DFT results

Formula & Space group & Case & Method & Remark & Result & measured \\
\hline
25 µm of 2H-AlGa3N4, doped to 2e15 cm⁻³ & - & - & VASP (mBJ) & - & breakdown voltage (BV) 7420 V; critical electric field strength Ecr 3.47 MV/cm; common logarithm of the tunnelling current at the onset of breakdown -12.2 A/cm²; field at which the electron ionization coefficient α equals 10⁴ cm⁻¹ 5.10 MV/cm & - \\
Ce2NiCu & Fm-3m, No. 225 & - & r²SCAN & - & D_calc 7.81 g/cm3; energy relative to competing phases 165 meV atom⁻¹; cohesive energy (E_coh) 4.20 eV/atom; density of states at the Fermi level 1.54 per eV per atom & - \\
UPt3 & P63/mmc, No. 194 & - & r²SCAN & - & mean atomic volume 17.8 Å3/atom & volume = 17.62 Å³/atom (diffraction) \\
NiPdO4 & P2/m, No. 10 & - & r²SCAN+rVV10 & - & D_calc 6.09 g/cm3; cohesive energy (E_coh) 4.13 eV/atom & - \\
CuInS2:Li (N_Li = 10^19 cm⁻³, T_growth = 950 °C, anion share = 1, Cu share = 1) & - & - & VASP (PBEsol with hybrid band edges) & a lower limit & solid solubility as log10(atoms/cm³) 21.50 & - \\
Be4GaAsTe4 & R3m, No. 160 & - & r²SCAN+rVV10 & - & formation energy -0.45 eV/atom & - \\
(0001)-oriented HfNCl surface & R-3m, No. 166 & - & rev-vdW-DF2 & - & surface energy 0.12 J m-2 & - \\
TiS & P63/mmc & (11-20) surface & PBE & - & work function Φ 3.75 eV & - \\
layer of TiN (thickness 2 nm) with P atoms along the Σ = 5 (210) CSL boundaries & - & - & PBE & - & solution energy of copper 1.10 eV; Cu migration barrier 2.49 eV; EGB -0.782 J m-2 & - \\
ZnTe, doped with 10^17.5 cm⁻³ P, grown at 1000 °C with anion share 1 & - & - & our DFT code (r²SCAN) & - & log₁₀ of the hole density in cm⁻³ 19.47; thermal ionisation energy of the acceptor 0.0447 eV; log₁₀ of the concentration of compensating charges in cm⁻³ 14.66; supersaturation (μ − μ_sat) -0.490 eV & - \\
(110)-oriented LiTl3Cl6 surface & Fm-3m, No. 225 & - & r²SCAN+rVV10 & - & ionization potential (semilocal DFT) 7.76 eV; semilocal EA 5.62 eV & - \\
Cs2LiAlCl6 & P-3m1, No. 164 & start: r²SCAN & GW (G₀W₀@r²SCAN) & - & calculated bandgap 8.10 eV & - \\